Crystal & Space group & Case & Functional & Volume [Å³ per atom] & experiment \\
\hline
calcite calcium carbonate & - & - & PBE & 12.7 & volume 12.24 Å³/atom (diffraction) \\
NaCl-type caesium bromide & - & - & PBE & 50.5 & - \\
LiZnP & F-43m & at 12 GPa & PET-OMat-S (machine-learned potential) & 13.7 & LiZnP (F-43m) at ambient pressure: volume 16.08 Å³/atom (diffraction) \\
half-Heusler yttrium platinum antimonide & - & under 2 GPa pressure & PBEsol & 22.8 & YPtSb (F-43m) at ambient pressure: volume 23.05 Å³/atom (diffraction) \\
frankdicksonite (barium difluoride) & - & under 7.5 GPa pressure & PET-OMAD-S (machine-learned potential) & 17.6 & BaF2 (Fm-3m) at ambient pressure: volume 19.86 Å³/atom (diffraction) \\
perovskite caesium cadmium fluoride & - & +1% (001) biaxial strain & PBEsol & 18.1 & - \\
CuY & Pm3̄m, no. 221 & - & PBEsol & 20.1 & - \\
ZrNb₂C₃ & P3̄m1, no. 164 & - & rev-vdW-DF2 & 11.9 & - \\